Computed values

We ran r2SCAN on Ge6Se5Te (space group C2/m) and found that its volume is 23.7 A^3/atom.
When AlSc3O (space group Pm-3m, no. 221) (+3% isotropic strain within the (111) plane) is calculated with PBEsol, the volume is 17.1 A^3/atom.
We ran r2SCAN on V2PtNi3 (space group P4/mmm) and found that its volume is 12.1 A^3/atom.
When Ga6Co5V (space group Immm, no. 71) (+2% isotropic strain within the (010) plane) is calculated with PBEsol, the volume is 12.1 A^3/atom.
When VMg4O5 (space group I4/m, no. 87) (magnetic configuration: parallel) is calculated with PBEsol, the volume is 9.4 A^3/atom.
We ran MACE-MPA-0 (machine-learned potential) on MnBa2TeO6 (space group P4/mmm, no. 123) and found that its volume is 14.8 A^3/atom. Experiment gives MnBa2TeO6 (Fm-3m) a volume of 13.82 Å³/atom (2 K, diffraction).
We ran r2SCAN on cubic perovskite TaKO3 and found that its volume is 12.8 A^3/atom. In experiments on it, the volume is 12.69 Å³/atom (298 K, diffraction).
When PtNi3Ti3Sb4 (space group Cm, no. 8) is calculated with r2SCAN, the volume is 19.0 A^3/atom.
We ran EAM (force field) on AuCu (space group Pm-3m) (+2.4% biaxial strain in the (001) plane) and found that its volume is 14.4 A^3/atom. In experiments on unstrained AuCu (P4/mmm), the volume is 14.39 Å³/atom (diffraction).
When SbSeI (space group Pnma, no. 62) (+0.75% isotropic strain within the (001) plane) is calculated with PET-MAD-S 1.6+D3(BJ) (machine-learned potential), the volume is 32.2 A^3/atom. In the lab, unstrained SbSeI (Pnma) shows a volume of 31.15 Å³/atom (diffraction).
When SrB2S4 (space group R-3, no. 148) is calculated with BEEF-vdW, the volume is 23.3 A^3/atom. As measured, it has a volume of 21.93 Å³/atom (diffraction).
We ran vdW-DF-cx on SiP (space group P-3m1) and found that its volume is 20.2 A^3/atom. Experimentally, SiP (Cmc21) has a volume of 20.64 Å³/atom (293 K, diffraction).
When Li2CaAg2As2 (space group R-3m) is calculated with PBEsol, the volume is 18.2 A^3/atom.
When AuPd2CuSn2 (space group P3m1) (-0.5% uniaxial strain along [1-100]) is calculated with r2SCAN, the volume is 17.1 A^3/atom.
When Pt3Ni4Ge4 (space group P3m1) is calculated with PBEsol, the volume is 13.9 A^3/atom.
When monoclinic WNb12O33 (+0.5% isotropic strain within the (100) plane) is calculated with HSE06, the volume is 13.8 A^3/atom.
When Sn4LaSr (space group P2/m, no. 10) is calculated with r2SCAN, the volume is 31.8 A^3/atom.
When ScB4N5 (space group I-4) is calculated with SevenNet-l3i5 (machine-learned potential), the volume is 7.0 A^3/atom.
When AlB4As3P2 (space group Fmm2) is calculated with rev-vdW-DF2, the volume is 19.3 A^3/atom.
We ran r2SCAN on CdZn2SeTe2 (space group P3m1) (+0.75% uniaxial strain along [11-20]) and found that its volume is 28.8 A^3/atom.
We ran PBEsol on CdPd7 (space group Fm-3m, no. 225) and found that its volume is 15.0 A^3/atom.
We ran r²SCAN+rVV10 on C6H18Si2Se (space group C2/c, no. 15) and found that its volume is 10.1 A^3/atom.
When C18H12N2O2 (space group C2, no. 5) is calculated with r²SCAN+D3(BJ), the volume is 9.9 A^3/atom.
When SnGe3Se2Te2 (space group R3m, no. 160) is calculated with r²SCAN+rVV10, the volume is 26.2 A^3/atom.
We ran rev-vdW-DF2 on ReW2SSe5 (space group Cm, no. 8) (+1.5% isotropic strain within the (001) plane) and found that its volume is 20.3 A^3/atom.
When Heusler Co2MnSi (space group Fm-3m, no. 225) is calculated with LDA, the volume is 10.5 A^3/atom. In the lab, it shows a volume of 11.09 Å³/atom (diffraction).
When PbAg2SiO4 (space group I-4, no. 82) (pressure: 4 GPa) is calculated with r2SCAN, the volume is 13.9 A^3/atom.
We ran PBEsol on Al2SrP2 (space group P6_3/mmc, no. 194) and found that its volume is 22.4 A^3/atom.
When stannite-type SnZnCu2S4 is calculated with HSE06, the volume is 20.1 A^3/atom. When SnZnCu2S4 (I-4) is measured, the volume is 20.02 Å³/atom (293 K, diffraction).
We ran PET-OMAD-S (machine-learned potential) on Cu3Au-type Pt3Ti (uniaxial [110] strain of -3%) and found that its volume is 14.6 A^3/atom. Experiment gives unstrained Pt3Ti (Pm-3m) a volume of 14.80 Å³/atom (diffraction).
We ran HISS on CdMgGe (space group F-43m, no. 216) (uniaxial [111] strain of +0.75%) (remark: doubtful: the result may have an error that comes from the set-up or the analysis) and found that its volume is 22.0 A^3/atom.
When Al2In3As2Sb3 (space group R3m, no. 160) is calculated with PBEsol, the volume is 29.9 A^3/atom.